First-principles data

Crystal & Symmetry & System & Functional & Remark & Result & measured \\
\hline
YBiSe & P4/nmm & (100) surface, 10.6 Å film & HSE & doubtful: it includes the strain energy of another functional's geometry & γ_surf 0.51 J m⁻² & - \\
SrMn2F6 & C2/m & (010) facet, d_slab = 4.1 Å & r²SCAN & not the ground state & max. atomic spin moment m_s 4.231 μ_B & - \\
HfRh4Ga3 & P4/mmm & neutral rhodium-on-gallium antisite (site 1 of 3), 32-atom simulation cell, with respect to the elemental phases & r²SCAN & - & formation energy E_f 2.09 eV & - \\
FeCo2AlC & P2/m & molybdenum substituting for iron, substitution level 1/6 & r²SCAN & - & DOS within ~0.4 eV of E_F 0.608 states/eV per atom; spin polarisation of the electronic states near the Fermi level -33.59 %; total spin magnetic moment of the cell 20.55 μ_B; max. atomic spin moment m_s 2.126 μ_B & - \\
PBr5 & Pbcm & neutral phosphorus vacancy, simulation box of 48 atoms & TM & - & calculated widest gap in the density of states around E_F 1.025 eV; calculated energy gap between occupied and unoccupied states 0.320 eV & - \\
Ga8PAs4Sb3 & Cm & - & HSE & - & calculated widest gap in the density of states around E_F 0.650 eV; calculated energy gap between occupied and unoccupied states 0.650 eV & - \\
TiTa2Nb6 & C2/m & (001) facet, d_slab = 20.1 Å & r²SCAN & - & γ_surf 2.68 J m⁻² & - \\
CuSbF6 & Fm-3m & - & GGA-PBEsol & - & DOS within ~0.4 eV of E_F 0.305 states/eV per atom; spin polarisation of the electronic states near the Fermi level -33.02 %; max. atomic spin moment m_s 0.168 μ_B & - \\
Si4C3Ge & Pmc21 & neutral silicon vacancy (next to 3 C), 32-atom simulation cell, with respect to the elemental phases & r2SCAN+D3(BJ) & - & formation energy E_f 3.79 eV & - \\
CsUO3Cl & P21/m & - & MACE-MPA-0 (machine-learned potential) & - & E_f -2.88 eV/atom & - \\
Sc2Pd3Au4 & C2/m & - & PET-MAD-S 1.6 (machine-learned potential) & - & average volume per atom 17.0 Å3/atom & - \\
ScHfCu & P4/nmm & - & PET-MAD-S 1.6 (machine-learned potential) & - & average volume per atom 19.1 Å3/atom & - \\
ordered ZnS0.25Se0.5Te0.25 & R3m & (11-20) facet, d_slab = 6.0 Å & r2SCAN+D3(BJ) & - & electron affinity 3.48 eV & - \\
Y2Sc4AlN7 & R-3m & neutral lithium in an interstitial position, 42-atom simulation cell, with respect to the elemental phases & GGA-PBEsol & - & formation energy E_f 1.80 eV & - \\
Mo3Cr13 & Amm2 & iron substituting for chromium (site 3 of 7), substitution level 1/26 & GGA-PBEsol & - & DOS within ~0.4 eV of E_F 0.872 states/eV per atom; spin polarisation of the electronic states near the Fermi level 4.60 %; total spin magnetic moment of the cell 2.297 μ_B; max. atomic spin moment m_s 1.687 μ_B & - \\
Ca2Nb2O7 & C2/m & - & MACE-MPA-0 (machine-learned potential) & - & E_f -3.03 eV/atom & Ca2Nb2O7 (P21): formation enthalpy -3346 kJ/mol (298.15 K) \\
corundum-type V2O3 & R-3c & S substituting for O, 1 in 24 & r²SCAN & doubtful: the cells may be in different spin or electronic states, so their differences needn't come from the stated change & lattice parameter a 5.002 Å; lattice constant c 14.14 Å; avg. dopant–NN distance (4 neighbors) 2.229 Å; ΔV_atom/V_atom 1.871 % & - \\
Zr2Ta2Rh & I4/mmm & (110) facet, d_slab = 7.0 Å & GGA-PBEsol & - & DOS within ~0.2 eV of E_F 1.158 states/eV per atom & - \\
SrCuSF & P4/nmm & bromine substituting for fluorine, substitution level 1/8 & HSE & - & calculated widest gap in the density of states around E_F 2.797 eV; calculated energy gap between occupied and unoccupied states 2.797 eV & undoped SrCuSF (P4/nmm): band gap 3.1 eV \\
ordered Mg0.25Zn0.25Cd0.5O & Pmmm & - & GGA-PBEsol & - & average distance from Zn to its 6 nearest neighbors 2.273 Å & - \\
ScPdNi2 & P4/mmm & gold substituting for palladium, substitution level 1/8 & EV93 & doubtful & total spin magnetic moment of the cell 3.295 μ_B & - \\
Zr3Sb4 & I4/mmm & silicon substituting for antimony (next to 4 Sb and 6 Zr), 5% Si doping & r2SCAN+SOC & - & DOS within ~0.4 eV of E_F 0.470 states/eV per atom & - \\
Cu3Nb2O8 & P-1 & cobalt substituting for niobium, substitution level 1/4 & HSE & not the ground state; doubtful & total spin magnetic moment of the cell 4 μ_B; max. atomic spin moment m_s 0.958 μ_B & - \\
BaMn2PAs & I4mm & (100) surface, 3.8 Å film & HSE & - & calculated electronic band gap 0.00 eV & - \\